Task: estimate the MACE-MPA-0 (machine-learned potential) result for HgNi₇ (space group Fm3̄m, no. 225).
Answer: cell volume per atom 12 Å³ per atom

Q: What does PBEsol give for α-nickel molybdate (+2.4% isotropic strain within the (001) plane)?
A: The net magnetization is 0.3 μB/atom.

Q: What does PBEsol give for TiWAl6 (space group C2/m)?
A: The mean Ti-site bond distance (CN = 12) is 2.778 Å.

Task: estimate the HISS result for Fe5CoRh2 (space group I4/mmm) (-0.75% biaxial strain in the (001) plane).
Answer: calculated band gap 0.0 eV

Task: estimate the PBEsol result for Rb₄ZnCdGeSn (space group Cm, no. 8).
Answer: heat of formation -0.1 eV per atom

Q: What does r2SCAN give for Ga₃Ta₅ (space group I4/mcm, no. 140) (+1.6% biaxial strain in (110), no Poisson relaxation)?
A: The DOS within ~0.4 eV of E_F is 0.555 states/eV per atom and the direction-averaged in-plane stress σ_ip (positive for tension) is 6.749 GPa.

Task: estimate the LAK result for AlIn₂TiO₆ (space group R3, no. 146) (+2% biaxial strain in (0001), no Poisson relaxation).
Answer: DOS within ~0.2 eV of E_F 0.447 states/eV per atom, spin polarization P close to the Fermi level 94.73 % and largest single-site spin moment (m_max) 0.811 μ_B

Task: estimate the GW (G0W0 from r2SCAN) result for Al₇InAs₇Sb (space group Cm, no. 8).
Answer: calculated band gap 1.9 eV

Q: What does BEEF-vdW give for C₅H₃Br₂N (space group Fmm2, no. 42)?
A: The wavenumber of the lowest-lying optical phonon at the Brillouin zone centre (negative if imaginary) is 24.95 cm-1.

Q: What does PBEsol give for BiNdLaO₂ (space group P4/mmm, no. 123)?
A: The heat of formation is -2.7 eV per atom.

Task: estimate the PBEsol+DMFT result for D019 GaFe₃ (+2% strain along [0001], no Poisson relaxation).
Answer: long-time d-shell moment in the paramagnet (maximum over sites) 1.543 μ_B, highest instantaneous on-site magnetic moment of the d electrons 2.224 μ_B and quasiparticle mass enhancement 1/Z 3.970

Q: What does N12 give for Al₂GaCo₃ (space group P4/mmm, no. 123)?
A: The reflectance R at λ = 589 nm is 49.95 %, the n at 589 nm is 2.700, the optical extinction coefficient at a wavelength of 589 nm is 2.809, the n at 193 nm is 2.502 and the optical extinction coefficient at a wavelength of 193 nm is 2.556.

Q: What does rVV10 give for C₇H₁₂Cl₆N₆O₆ (space group C2, no. 5) (3 GPa)?
A: The cell volume per atom is 10 Å³ per atom.
When C7H12Cl6N6O6 (C2) at ambient pressure is measured, the volume is 12.30 Å³/atom (295 K, diffraction).

Task: estimate the PBEsol+D3 result for CdMgRb₂F₆ (space group Fm3̄m, no. 225).
Answer: electron effective mass 0.49 m_0

Task: estimate the SevenNet-0 (machine-learned potential) result for PtCo₄Mn₃ (space group P4̄m2, no. 115) (strained +3% in shear between [100] and [001]).
Answer: strain-induced change in total energy 2.144 meV per atom and shear component of the stress tensor 1.978 GPa

Q: What does EAM (force field) give for AlAg₆Co (space group P4/mmm, no. 123)?
A: The G_VRH is 38.16 GPa, the Young's modulus E in the Hill approximation is 102.8 GPa, the highest phonon frequency at q = 0 for the cell used in the calculation is 249.9 cm-1, the Poisson's ratio (Voigt–Reuss–Hill average) is 0.347, the longitudinal sound velocity v_l (polycrystalline) is 4.171 km/s and the polycrystalline shear wave velocity is 2.017 km/s.

Task: estimate the rigid-ion Morse (force field) result for Sr₄Si₃O₁₀ (space group I4/mmm, no. 139).
Answer: cell volume per atom 11 Å³ per atom

Task: estimate the LDA result for Fe3Pd5 (space group Cmmm) (no spin) (remark: doubtful: it includes the strain energy of another functional's geometry).
Answer: relative energy vs. the run started from ferromagnetic order 524.2 meV per Fe atom

Q: What does v2-sregTM give for Rb2UBr6 (space group Fm-3m) (+4.5% biaxial strain in the (001) plane, other dimensions held)?
A: The net magnetization is 0.2 μB/atom.

Task: estimate the vdW-DF2 result for HgCoF₂ (space group R3̄m, no. 166) (parallel spin configuration).
Answer: largest single-site spin moment (m_max) 2.483 μ_B

Task: estimate the PBEsol result for Ru₇V (space group Fm3̄m, no. 225).
Answer: wavenumber of the lowest-lying optical phonon at the Brillouin zone centre (negative if imaginary) 114.8 cm-1

Task: estimate the PBEsol result for Zr7W6O30 (space group P3).
Answer: calculated band gap 0.0 eV

Task: estimate the HSE06 result for GaCd₂CuS₄ (space group Pmn2₁, no. 31) (remark: doubtful).
Answer: optical extinction coefficient at a wavelength of 589 nm 0.034

Q: What does evGW0@r2SCAN give for SiH₂Br₂ (space group C2/c, no. 15)?
A: The calculated band gap is 8.0 eV.